{"formula": "Hg2NBr", "sg": "R3m", "xc": "PET-OMat-S+D3(BJ) (machine-learned potential)", "remark": "without LO-TO splitting", "maximum zone-center phonon frequency (no LO-TO splitting) [cm-1]": 434}
{"formula": "InAlPSb", "sg": "P-4m2", "case": "-3% strain along [100], no Poisson relaxation", "xc": "SevenNet-l3i5 (machine-learned potential)", "remark": "without LO-TO splitting", "maximum zone-center phonon frequency (no LO-TO splitting) [cm-1]": 364}
{"formula": "LaF3", "sg": "Pnma", "case": "uniaxial strain ε = +1% along [100]", "xc": "GGA-PBE", "remark": "without LO-TO splitting", "maximum zone-center phonon frequency (no LO-TO splitting) [cm-1]": 430}
{"formula": "HfNbN2", "sg": "P-6m2", "xc": "PET-OMat-S (machine-learned potential)", "remark": "without LO-TO splitting", "maximum zone-center phonon frequency (no LO-TO splitting) [cm-1]": 579}
{"formula": "MgZn", "sg": "Pmma", "xc": "GGA-PBE", "remark": "without LO-TO splitting", "maximum zone-center phonon frequency (no LO-TO splitting) [cm-1]": 261}
{"formula": "Mn4Sn2CN", "sg": "P-3m1", "xc": "PET-OMat-S (machine-learned potential)", "remark": "without LO-TO splitting", "maximum zone-center phonon frequency (no LO-TO splitting) [cm-1]": 563}
{"formula": "VNbO4", "sg": "P-4m2", "xc": "SevenNet-l3i5 (machine-learned potential)", "remark": "without LO-TO splitting", "maximum zone-center phonon frequency (no LO-TO splitting) [cm-1]": 602}
{"formula": "Cu3CoSb2", "sg": "P4mm", "xc": "MACE-MPA-0 (machine-learned potential)", "remark": "without LO-TO splitting", "maximum zone-center phonon frequency (no LO-TO splitting) [cm-1]": 184}
{"formula": "AgHg2GaO4", "sg": "P2/m", "xc": "MACE-MPA-0 (machine-learned potential)", "remark": "without LO-TO splitting", "maximum zone-center phonon frequency (no LO-TO splitting) [cm-1]": 596}
{"formula": "WO3", "sg": "Pm-3m", "xc": "r²SCAN", "remark": "without LO-TO splitting", "maximum zone-center phonon frequency (no LO-TO splitting) [cm-1]": 589}
{"formula": "GaAs", "xc": "MACE-MPA-0 (machine-learned potential)", "remark": "without LO-TO splitting", "maximum zone-center phonon frequency (no LO-TO splitting) [cm-1]": 247, "observed": "highest zone-centre phonon = 269.1 cm⁻¹ (polycrystal, 295 K, micro-Raman)"}
{"formula": "Mg3As2", "sg": "Pn-3m", "case": "(001) in-plane biaxial strain of +2.4%", "xc": "DFT-LDA", "remark": "without LO-TO splitting", "maximum zone-center phonon frequency (no LO-TO splitting) [cm-1]": 369}
{"formula": "SrAg2Si2", "sg": "I4/mmm", "case": "+3% (001) biaxial strain, out-of-plane dimension fixed", "xc": "PET-MAD-S 1.6 (machine-learned potential)", "remark": "without LO-TO splitting", "maximum zone-center phonon frequency (no LO-TO splitting) [cm-1]": 383}
{"formula": "B20 CoSi", "sg": "P213", "xc": "GFN1-xTB (tight binding)", "remark": "without LO-TO splitting", "maximum zone-center phonon frequency (no LO-TO splitting) [cm-1]": 410, "observed": "highest zone-centre phonon = 423.4 cm⁻¹ (B20 cubic, single crystal, 40 K, inelastic neutron scattering)"}
{"formula": "TiRuIrAl", "sg": "P4mm", "case": "uniaxial strain ε = +1% along [110]", "xc": "GGA-PBEsol", "remark": "without LO-TO splitting", "maximum zone-center phonon frequency (no LO-TO splitting) [cm-1]": 408}
{"formula": "TaS2", "case": "sheet, ε_biax = -2% in plane", "xc": "PET-OMat-S (machine-learned potential)", "remark": "without LO-TO splitting", "maximum zone-center phonon frequency (no LO-TO splitting) [cm-1]": 399}